DFT results

| compound | space group | system | functional | result | experimental value |
|---|---|---|---|---|---|
| HfGePbO₆ | #3 | - | PBE | volume 22 Å³ per atom | - |
| ScNbO₄ (scandium niobate) | #115 | - | HSE06 | calculated smallest direct gap 3.552 eV | ScNbO4 (monoclinic wolframite-type, P2/c): band gap 4.8 eV (powder, UV-vis diffuse reflectance) |
| HfTa₂NbC₄ | #8 | - | r2SCAN | formation energy -0.9 eV per atom | - |
| SnS (tin monosulfide) | - | atomically thin sheet | r2SCAN | mean distance to the nearest neighbour 2.576 Å; height between the outermost atoms 2.938 Å; lattice constant a 3.942 Å; lattice constant b 4.498 Å; mean distance from the Sn site to its 3 nearest neighbours 2.629 Å | - |
| ordered Zr₀.₅Hf₀.₅N | #123 | - | PBEsol | density 10.66 g/cm³; mean distance to the nearest neighbour 2.263 Å; lattice constant a 3.200 Å; lattice constant c 4.530 Å; mean distance from the Hf site to its 6 nearest neighbours 2.263 Å | - |
| MoNbN₂ | #156 | - | LDA | density of states at the Fermi level 0.611 states/eV per atom; mean Fermi velocity 3.276 10⁵ m/s | - |
| Bi₅SbSe₂Te₇ | #156 | - | rVV10 | formation energy -0.2 eV per atom | - |
| MoPt2-type VNi₂ | - | under uniaxial strain of +4.5% in the [100] direction | PBEsol | volume 11 Å³ per atom | unstrained VNi2 (Immm): volume 11.57 Å³/atom (diffraction) |